DFT results

the yttrium indium oxide YInO2 in P63mc (no spin) was studied in GGA-PBE, where its density equals 5.38 g/cm³ and its cohesive energy equals 5.51 eV/atom.
In3MoBr5 in C2/m was studied in r2SCAN+U, where its volume equals 35.6 Å³ per atom.
BaNiF4 (barium nickel tetrafluoride) in Cmc21 was studied in r2SCAN meta-GGA, where its spin polarisation of a current along its best direction equals 0.0 %, its largest altermagnetic splitting equals 0.00 eV, its mean altermagnetic splitting equals 0.000 eV and its lead of the best altermagnetic order over the best other equals -29.2 meV per magnetic atom.
Within PET-MAD, harmonic (on a structure that the potential relaxed and DFT didn't), the cesium potassium mercury selenide Cs3KHgSe3 in P31c is found to have a lowest optical phonon at Γ (negative if imaginary) by a learned potential of -10 cm⁻¹, a highest phonon at Γ without the LO shift by a learned potential of 175 cm⁻¹, a lowest phonon among the waves that double the cell (negative if imaginary) by a learned potential of 9 cm⁻¹, a most imaginary phonon (negative, or 0 if there is none) by a learned potential of -10 cm⁻¹ and a top of the phonon spectrum by a learned potential of 188 cm⁻¹.
the lithium tungsten nitride LiWN2 in R3m was studied in r2SCAN meta-GGA, where its density equals 9.33 g/cm³, its energy above competing phases equals 127 meV/atom, its cohesive energy equals 5.45 eV/atom and its states at Fermi level equals 0.48 per eV per atom.
the barium lead bismuth antimonide BaPbBiSb in Pmmm was studied in optB86b-vdW, where its magnetic moment equals 0.00 μB per atom.
Within r2SCAN meta-GGA, ScNbS2 in P63/mmc (no spin) is found to have a density of 5.00 g/cm³, a cohesive energy of 5.39 eV/atom and a states at Fermi level of 1.02 per eV per atom.
TlBrO3 in R3m was studied in rev-vdW-DF2, where its magnetic moment equals 0.00 μB per atom.
Within r2SCAN+U+rVV10, the sodium cobalt oxide Na2CoO3 in Cmc21 is found to have a formation energy of -1.35 eV per atom.
Within r2SCAN+U+rVV10, Li7V2O2Br9 in Immm is found to have a largest atomic moment of 1.53 μB, a magnetisation of 0.00 T and a lead of parallel spins over the best other order of -7 meV per magnetic atom.
Experiment gives ScOF (P21/c) a volume of 11.46 Å³/atom (diffraction). Within r2SCAN+D4, ScOF (scandium oxide fluoride) in Cmcm is found to have a volume of 14.2 Å³ per atom.
Within r2SCAN meta-GGA, the calcium nickel phosphide CaNi2P2 in I4/mmm is found to have a density of 5.17 g/cm³, an energy above competing phases of -43 meV/atom, a cohesive energy of 4.56 eV/atom and a states at Fermi level of 0.41 per eV per atom.
Within r2SCAN meta-GGA, the sodium nickel iron oxide Na2NiFeO4 in P2/c is found to have a formation energy of -1.56 eV per atom.
the sodium indium bromide NaIn4Br5 in Immm (gap: HSE06, wavelength: 589, thickness: 500) was studied in r2SCAN+rVV10 with independent particles and HSE06's gap, where absorption reaches 1 per μm (remark: by direct transitions alone, 0.71 eV above the indirect gap), where its photon energy at which absorption reaches 1 per μm equals 1.77 eV.
Within DD-r2SCANH with spin-orbit coupling, the beryllium thorium oxide BeThO3 in Pm-3m is found to have a calculated band gap of 4.53 eV.
the lithium iron molybdenum oxide Li2Fe2MoO5 in C2/m was studied in r2SCAN+U, where its magnetic moment equals 0.90 μB per atom.
Within r2SCAN+rVV10, the sodium tungsten chloride Na2WCl6 in P-31c is found to have a density of 3.34 g/cm³, an energy above competing phases of 31 meV/atom and a cohesive energy of 3.60 eV/atom.
Within r2SCANh, the potassium cobalt oxide KCoO2 in I-42d is found to have a band gap by r2SCANh of 1.80 eV and an excess of the least direct gap over the band gap by r2SCANh of 0.00 eV.
Within DD-r2SCANH with spin-orbit coupling, the strontium hafnium oxide SrHf4O9 in I-4 is found to have a calculated band gap of 6.63 eV.
Within r2SCAN meta-GGA, orthorhombic distrontium silicide is found to have a density of 3.37 g/cm³, an energy above competing phases of -35 meV/atom and a cohesive energy of 3.22 eV/atom.
the potassium lead manganese selenide K2PbMnSe4 in I-42m was studied in r2SCAN meta-GGA, where its largest atomic moment equals 4.32 μB and its magnetisation equals 0.00 T.
Within r2SCAN meta-GGA, the rubidium manganese sulfide Rb2MnS6 in R-3 is found to have a calculated band gap of 0.63 eV.
Within rev-vdW-DF2, WTeS in R3m is found to have a magnetic moment of 0.00 μB per atom.
Within G₀W₀@r2SCAN, InGaSe3 in Cc is found to have a least direct gap by G0W0 from r2SCAN of 2.03 eV and an excess of the least direct gap over the band gap by G0W0 from r2SCAN of 0.00 eV.